First-principles data

1. (11-20)-oriented FeRuSrO6 surface (P312, trigonal), 7.6 Å thick film: r²SCAN+rVV10 maximum local spin moment 2.883 μB
2. USi3 (Pm-3m), (111) surface, 11.5 Å film: LDA+SOC DOS within ~0.2 eV of E_F 1.285 states/eV per atom
3. MgBa5 (C2/m, monoclinic): GGA-PBEsol bulk modulus B_0 10 GPa
4. Pd4CaGe2 (P4_2/mnm, tetragonal), Li substitutional on Pd (LiPd), substitution level 1/16: r²SCAN+rVV10 DOS within ~0.4 eV of E_F 0.432 states/eV per atom
5. FeY8Sb3Te3Se (R-3m, rhombohedral): PBEsol+DMFT largest persistent d-electron local moment in the paramagnet 0.378 μB, max. d-shell μ_inst 1.792 μB, quasiparticle mass enhancement 1/Z 1.079
6. SnZnSi2O7 (C2/c, monoclinic), Cd substitutional on Zn (CdZn), substitution level 1/4: evGW@r²SCAN computed widest band gap in the vicinity of the Fermi level 6.162 eV, computed HOMO-LUMO energy gap ΔE_HL 6.162 eV
7. Sn3Se3S, neutral antisite Se on the Sn sublattice (SeSn) (next to 2 S and 2 Se) in a sheet, periodic cell with 28 atoms: HSE (remark: doubtful) E_vac − E_CBM 4.77 eV
8. BeO (F-43m), Cl substituting for O, 1 in 27: GGA-PBEsol computed widest band gap in the vicinity of the Fermi level 6.312 eV, computed HOMO-LUMO energy gap ΔE_HL 0.000 eV; vs lab value: undoped BeO (wurtzite, P63mc): band gap 10.6 eV
9. (001)-oriented Sr2O5I surface (C2, monoclinic), 11.3 Å thick film: BEEF-vdW DOS within ~0.2 eV of E_F 0.483 states/eV per atom
10. (11-20)-oriented La3N2S surface (P-3m1, trigonal), 9.5 Å thick film: r²SCAN average nearest-neighbour interatomic distance 2.463 Å, z_max − z_min of the slab's atomic positions 8.196 Å, separation of the closest pair of atoms 2.253 Å
11. ordered GaSe0.5S0.5, Bi substitutional on Se (BiSe) in a sheet, substitution level 1/8: MS0 (remark: doubtful) E_vac − E_F 5.65 eV
12. ordered In0.5Ga0.5P (R-3m, rhombohedral), Hg substitutional on In (HgIn), substitution level 1/8: GGA-PBEsol substitution energy E_sub 0.51 eV